| Compound | Symmetry | Case | Theory | Remark | Result | expt. |
|---|---|---|---|---|---|---|
| Pt2Si3 | P-3m1 | - | SevenNet-l3i5 (machine-learned potential) | - | c11 161.8 GPa; c12 211.3 GPa; c13 116.7 GPa; c33 150.6 GPa; c44 -9.91 GPa | - |
| RbAg3O2 | No. 164 | - | MACE-MPA-0 (machine-learned potential) | - | c11 30.46 GPa; c12 17.61 GPa; c13 4.37 GPa; c33 6.96 GPa; c44 0.56 GPa | - |
| AgLaTe2 | R-3m | - | SevenNet-0 (machine-learned potential) | - | c11 45.33 GPa; c12 34.86 GPa; c13 25.66 GPa; c33 41.90 GPa; c44 4.22 GPa | - |
| PbSnSe2 | P4mm | - | LDA | doubtful: the cell is unstable against strain in DFT | c11 28.70 GPa; c12 100.2 GPa; c13 28.97 GPa; c33 47.38 GPa; c44 -1.38 GPa | - |
| cubic disilver oxide | No. 224 | - | r2SCAN | - | c11 83.64 GPa; c12 82.35 GPa; c44 -0.94 GPa | - |
| Nb (columbium) | No. 225 | - | GFN1-xTB (tight binding) | doubtful: the cell is unstable against strain in DFT | c11 24.97 GPa; c12 119.4 GPa; c44 -39.32 GPa | - |
| WRuAl3 | I4mm | - | PET-OMat-S (machine-learned potential) | - | c11 173.7 GPa; c12 194.7 GPa; c13 149.9 GPa; c33 196.8 GPa; c44 117.1 GPa | - |
| CuInF4 | No. 166 | - | SevenNet-0 (machine-learned potential) | - | c11 127.2 GPa; c12 85.63 GPa; c13 71.37 GPa; c33 103.9 GPa; c44 -20.34 GPa | - |
| AgCuNiAl | No. 216 | - | PET-OMat-S (machine-learned potential) | - | c11 134.0 GPa; c12 134.5 GPa; c44 71.36 GPa | - |
| KAl2Ga | No. 216 | in the unit cell of KIn2Ga | PET-MAD-S 1.6 (machine-learned potential) | - | c11 20.99 GPa; c12 6.46 GPa; c44 -77.28 GPa | - |
| MoFeCuIn | No. 99 | - | PET-OMat-S (machine-learned potential) | - | c11 70.62 GPa; c12 98.88 GPa; c13 89.55 GPa; c33 124.3 GPa; c44 77.31 GPa | - |
| ScGa3C | No. 221 | - | PET-OMat-S (machine-learned potential) | doubtful: the cell is unstable against strain in DFT | c11 101.9 GPa; c12 58.67 GPa; c44 -1.71 GPa | - |
| Na2LiFeF6 | No. 164 | - | PBE+U | - | c11 48.02 GPa; c12 15.40 GPa; c13 13.30 GPa; c33 118.5 GPa; c44 -69.36 GPa; largest on-site spin moment 4.270 μ_B | - |
| ScBAlN3 | P3m1 | - | PET-OMAD-S (machine-learned potential) | - | c11 -55.60 GPa; c12 471.5 GPa; c13 106.8 GPa; c33 473.1 GPa; c44 -659.6 GPa | - |
| Mo3PdPt2Si3 | No. 156 | - | PET-OMat-S (machine-learned potential) | - | c11 189.2 GPa; c12 188.0 GPa; c13 122.5 GPa; c33 198.6 GPa; c44 6.35 GPa | - |
| ZrTa | No. 166 | - | MACE-MPA-0 (machine-learned potential) | - | c11 134.9 GPa; c12 128.7 GPa; c13 102.7 GPa; c33 153.1 GPa; c44 -13.31 GPa | - |
| Ru (elemental ruthenium) | No. 229 | - | PET-OMat-S (machine-learned potential) | doubtful: the cell is unstable against strain in DFT | c11 -22.63 GPa; c12 362.5 GPa; c44 141.4 GPa | - |
| NaCl-type stannous sulfide | - | - | PBEsol | doubtful | c11 155.3 GPa; c12 14.41 GPa; isotropic Poisson ratio (VRH) 0.271; aggregate compressional wave velocity VP 4.467 km s⁻¹ | SnS (Pnma): Poisson's ratio 0.251 (polycrystal, 97% dense, ultrasonic longitudinal and transverse speeds), longitudinal speed of sound 3715 m/s (ultrasonic pulse echo) |
| PbSi3C3Sn | No. 156 | - | PET-OMAD-S (machine-learned potential) | - | c11 235.4 GPa; c12 78.86 GPa; c13 16.21 GPa; c33 110.3 GPa; c44 -27.85 GPa | - |
| HgCdSb | No. 216 | - | PET-OMat-S (machine-learned potential) | doubtful: the cell is unstable against strain in DFT | c11 33.85 GPa; c12 46.96 GPa; c44 -17.12 GPa | - |
| Ca2PbP2 | P-4m2 | - | MACE-MPA-0 (machine-learned potential) | doubtful: the cell is unstable against strain in DFT | c11 79.63 GPa; c12 37.89 GPa; c13 29.42 GPa; c33 85.18 GPa; c44 -3.76 GPa | - |
| Al (aluminium) | No. 229 | - | r2SCAN | doubtful: the cell is unstable against strain in DFT | c11 58.05 GPa; c12 94.85 GPa; c44 57.80 GPa | - |
| PbSnP2 | No. 160 | - | PET-OMAD-S+D3(BJ) (machine-learned potential) | - | c11 71.69 GPa; c12 21.17 GPa; c13 9.89 GPa; c33 49.32 GPa; c44 -13.03 GPa | - |
| SnO2 (tin(IV) oxide) | No. 137 | - | SevenNet-l3i5 (machine-learned potential) | doubtful: the cell is unstable against strain in DFT | c11 239.7 GPa; c12 243.8 GPa; c13 63.33 GPa; c33 168.4 GPa; c44 -41.09 GPa | - |